First-principles data

| compound | space group | observed | theory | result |
|---|---|---|---|---|
| monoclinic Tl8Br4Cl3F | C2/m | - | r²SCAN+rVV10 | n(Tl 6s) per atom summed over filled states 1.9; normalized first moment of the occupied Tl 6s projected density of states about the VBM -3.97 eV; n(Tl 6p) per atom summed over filled states 0.6; normalized first moment of the occupied Tl 6p projected density of states about the VBM -2.96 eV; n(Br 4p) per atom summed over filled states 5.4; normalized first moment of the occupied Br 4p projected density of states about the VBM -2.12 eV |
| monoclinic Rb3FeO3 (rubidium iron oxide) | C2/m | - | r²SCAN + spin-orbit coupling | anisotropy constant K 0.019 MJ/m³; magneto-crystalline anisotropy energy E_MCA 0.016 meV per magnetic atom |
| Mg2ZnAsN | P4/mmm | - | DFT (r2SCAN) | ΔE(VB1–VB2) 0.10 eV |
| tetragonal NdCo2As2 (neodymium cobalt arsenide) | I4/mmm | - | DFT (r2SCAN) | Co local moment (4f moments not included) 0.98 μ_B |
| monoclinic VTcSe4 (vanadium technetium selenide) | Cm | - | hybrid DFT (HSE06) | calculated electronic band gap 0.10 eV |
| RbFeVSe3 | P21/m | - | DFT (r2SCAN) | magnetic moment 0.33 μ_B/atom |
| LiBi3S5 | C2/m | - | DFT (r2SCAN) | calculated smallest direct gap including spin–orbit coupling (SOC) 0.81 eV |
| NiRuIr2 | P4/mmm | - | DFT (r2SCAN) | L* 90; a* (CIELAB colour) -1; CIELAB b* (+ yellow, − blue) 2; C* (CIELAB color) 2 |
| orthorhombic RbSn3As3 (rubidium tin arsenide) | Pnma | - | r²SCAN+rVV10 | ΔE(VB1–VB2) 0.17 eV |
| Ag3TaI2F6 | C2/m | - | DFT (r2SCAN) | ΔE(VB1–VB2) 0.25 eV |
| monoclinic BiP3O9 | P2_1/c | - | DFT (r2SCAN) | ΔE(VB1–VB2) 0.00 eV |
| YRh8P2 | C2/m | - | DFT (r2SCAN) | stiffness matrix element C46 -21.0 GPa |
| hexagonal intermetallic TiNbGa | P6_3/mmc | - | DFT (r2SCAN) | average atomic basin volume of titanium from Bader analysis 11.2 Å^3; average atomic basin volume of niobium from Bader analysis 17.9 Å^3; average atomic basin volume of gallium from Bader analysis 19.6 Å^3 |
| orthorhombic YNH15B3 | Cmc2_1 | - | hybrid DFT (HSE06) | calculated electronic band gap 5.94 eV |
| tetragonal intermetallic CaAg3Zn | I4mm | - | DFT (r2SCAN) | stiffness matrix element C11 65.4 GPa; stiffness matrix element C12 60.9 GPa; stiffness matrix element C13 62.3 GPa; stiffness matrix element C33 100 GPa; stiffness matrix element C44 22.0 GPa; stiffness matrix element C66 25.5 GPa |
| Th2Zn2In | Cmmm | - | DFT (r2SCAN) | interband imaginary permittivity ε″ at 0.5 eV 55; interband imaginary permittivity ε″ at 0.75 eV 46; interband imaginary permittivity ε″ at 1 eV 43; interband imaginary permittivity ε″ at 1.25 eV 40; interband imaginary permittivity ε″ at 1.5 eV 45; interband imaginary permittivity ε″ at 2 eV 32 |
| orthorhombic intermetallic LaCo2Zn3 | Pmma | - | DFT (r2SCAN) | magnetic moment 0.00 μ_B/atom |
| tetragonal Mn2Rb3I2Cl5 | I4/mmm | - | r²SCAN+U+rVV10 | CBM effective mass 1.40 mₑ |
| orthorhombic TiMoB2 (titanium molybdenum boride) | Amm2 | - | DFT (r2SCAN) | width of the hyperbolic region 0.00 eV; mean interband ε″ (800–2500 nm) 44 |
| tetragonal UAsS | P4/nmm | saturation moment per atom = 0.39 μB (4.2 K, spontaneous moment from easy-axis magnetisation) | DFT (r2SCAN) | magnetic moment 0.90 μ_B/atom |
| ScZrCoIr | F-43m | - | DFT (r2SCAN) | mean atomic volume 16.8 Å³ per atom |
| triclinic intermetallic Cu5Au2Ga2 | P-1 | - | DFT (r2SCAN) | g(EF) 0.25 per eV per atom |
| monoclinic intermetallic Mg4Ag3In2 | C2/m | - | DFT (r2SCAN) | g(EF) 0.29 per eV per atom |
| TaMo2O6 | P42nm | - | hybrid DFT (HSE06) | calculated direct band gap 1.31 eV |